Calculated properties

[MACE-MPA-0 (machine-learned potential)] orthorhombic MoWO5 (Amm2, orthorhombic): mean atomic volume = 14.3 Å3/atom
[r2SCAN+D4] tetragonal Al5P2AsN2 (I-4m2, tetragonal), at 6 GPa: mean atomic volume = 15.2 Å3/atom
[DFT-PBEsol] rhombohedral HfSeH2 (R3m, rhombohedral), under biaxial strain of -1.5% in the (0001) plane: mean atomic volume = 11.3 Å3/atom
[PET-MAD-S 1.6+D3(BJ) (machine-learned potential)] cubic Al8P7As (F-43m, cubic): mean atomic volume = 20.5 Å3/atom
[DFT (LDA)] monoclinic Pb4CdTe2Se3 (Cm, monoclinic): mean atomic volume = 28.3 Å3/atom
[optPBE-vdW] orthorhombic PtCuAl (Imm2, orthorhombic): mean atomic volume = 14.0 Å3/atom
[DFT (LDA)] trigonal BaLaAu2As2 (P-3m1, trigonal): mean atomic volume = 24.3 Å3/atom
[BLYP] hexagonal KLiTe (P-6m2, hexagonal): mean atomic volume = 34.0 Å3/atom [lab value: KLiTe (P4/nmm): volume 30.12 Å³/atom (diffraction)]